crystal	symmetry	system	theory	remark	result	measured
CsCl-type TmCd	-	-	SevenNet-l3i5 (machine-learned potential)	-	cell volume per atom 25.4 Å³ per atom	volume 24.21 Å³/atom (diffraction)
GeGa4Te7	P-3m1	-	PBE+D3	-	density of states within about 0.4 eV of the Fermi energy 0.435 states/eV per atom	-
Cd2SSe	I212121	+2% biaxial strain in the (001) plane, other dimensions held	DFT-LDA	-	harmonic average of the effective mass of holes over crystal directions 0.127 m0	-
19H-silicon carbide	#156	+1.2% biaxial strain in the (0001) plane	GGA-PBE	-	harmonic average of the effective mass of holes over crystal directions 0.540 m0; strain energy per atom 5.259 meV atom⁻¹; average of the two in-plane principal stresses (tension taken as positive) 6.616 GPa	unstrained SiC (α, hexagonal, P63mc): hole mass 1 m_e
cesium tetrachloromercurate (Cs2HgCl4)	#4	+1.6% biaxial strain in the (010) plane	DFT-LDA	-	theoretical minimum direct energy gap 2.687 eV	-
Bi2TiCoO6	Fm-3m	-	HSE	doubtful: a missing or small moment may come from starting with too little spin, or none	maximum spin magnetic moment on a single atom 0.265 μB	-
GeSc2TiO6	#146	+1% biaxial strain in the (0001) plane	GGA-PBEsol	-	m_e* 2.49 m0	-
TaPt2S4Se2	#164	on the lattice of TaSn2S4Se2	PBE+D3(BJ)	-	density of states within about 0.2 eV of the Fermi energy 0.305 states/eV per atom	-
strontium lead tin oxide (SrPbSn2O6)	#31	-	r²SCAN	-	E_f -2.03 eV per atom	-
rhombohedral lithium nickel oxide	-	+2.4% biaxial strain in the (0001) plane	GGA-PBEsol	-	a-axis lattice constant 2.926 angstrom; c-axis length 13.76 angstrom; D_calc 4.768 g/cc; average nearest-neighbor distance 2.004 angstrom; minimum first-shell distance around Ni 1.963 angstrom; longest Ni–neighbour distance in the first coordination sphere 1.963 angstrom	unstrained LiNiO2 (R-3m): density 4.8 g/cm³; unstrained LiNiO2 (layered H1, rhombohedral, R-3m): a = 2.875, c = 14.176 Å (powder, hexagonal setting, synchrotron XRD)
tungsten titanium oxide (WTiO4)	#65	+2% biaxial strain in the (010) plane	GGA-PBEsol	-	cell volume per atom 11.1 Å³ per atom	-
CoNi3Si8	Pmmm	+2.4% uniaxial strain along [001]	MACE-MPA-0 (machine-learned potential)	-	cell volume per atom 13.4 Å³ per atom	-
SnSi4C5	#156	-	PET-OMat-S (machine-learned potential)	-	cell volume per atom 11.6 Å³ per atom	-
scandium bismuth iron oxide (ScBi2FeO6)	#146	-	LAK	-	maximum spin magnetic moment on a single atom 4.131 μB	-
stannite CuZn2GaS4	-	+2% uniaxial strain along [001], other dimensions held	PET-MAD-S 1.6+D3(BJ) (machine-learned potential)	-	strain energy per atom 2.436 meV atom⁻¹; σ_uniaxial (tensile > 0) 2.054 GPa	-
Fe2Co3Ni3 intermetallic	#99	-	GGA-PBE	doubtful: it includes the strain energy of another functional's geometry	E_f -0.03 eV per atom	-
Nb3SeI7	#186	at 2 GPa	GGA-PBEsol	-	theoretical minimum direct energy gap 0.501 eV	-
CuCrS2	R3m	-	GGA-PBE	-	maximum spin magnetic moment on a single atom 2.875 μB	ordered moment 2.37 μB (for Cr, by neutron diffraction)
corundum-type In2O3	R-3c	-1% biaxial strain in the (11-20) plane	HSE06@PBE	-	theoretical minimum direct energy gap 2.696 eV	unstrained In2O3 (Ia-3): optical gap 3.7 eV
delta-tantalum nitride	-	-	optB86b-vdW	-	density of states within about 0.2 eV of the Fermi energy 0.406 states/eV per atom; average Fermi velocity 9.893 10⁵ m/s	-
lutetium silver vanadium oxide (LuAgV4O12)	#2	-	r²SCAN	doubtful: it includes the strain energy of another functional's geometry	E_f -2.55 eV per atom	-
Bi2Te2Se	-	two-dimensional crystal, +1.5% biaxial strain in its plane	PET-MAD-S 1.6 (machine-learned potential)	-	strain energy per atom 2.839 meV atom⁻¹; mean in-plane stress (σ_xx + σ_yy)/2 (negative in compression) 0.905 N/m	-
orthorhombic cesium lead bromide	-	-1.2% biaxial strain in the (001) plane	PBE0	-	theoretical electronic band gap 4.46 eV	-
TaNb2VO10	Pm	-	HSE	-	theoretical minimum direct energy gap 3.104 eV	-
B2 AuMg	Pm-3m	+3.6% uniaxial strain along [001]	revPBE	-	density of states within about 0.2 eV of the Fermi energy 0.292 states/eV per atom; average Fermi velocity 13.26 10⁵ m/s; σ_uniaxial (tensile > 0) 1.478 GPa	-
Ga4PAs3	#42	-	GFN1-xTB (tight binding)	-	cell volume per atom 23.6 Å³ per atom	-
ScMn6GaSn5 intermetallic	#187	-	GGA-PBE	-	E_f -0.13 eV per atom	-
Co5Pt2Cu	P3m1	+1.5% biaxial strain in the (0001) plane, other dimensions held	GGA-PBEsol	doubtful	strain energy per atom 9.471 meV atom⁻¹	-
tin zinc oxide (SnZnO2)	#115	-	MACE-MPA-0 (machine-learned potential)	doubtful: it relaxed to a cell whose proportions differ from the given one's by over 8%	C11 100.7 GPa; C12 48.67 GPa; C13 86.65 GPa; C33 161.5 GPa; C44 -66.19 GPa	-
iron cobalt palladium boride (Fe2CoPdB4)	#6	-	GGA-PBEsol	-	cell volume per atom 8.3 Å³ per atom	-
In2B2N3P	#25	on the lattice of Ga2B2N3P	rev-vdW-DF2	-	density of states within about 0.2 eV of the Fermi energy 0.264 states/eV per atom	-
Ni3AgCu2Bi2 intermetallic	#25	-	revPBE	-	cell volume per atom 16.5 Å³ per atom	-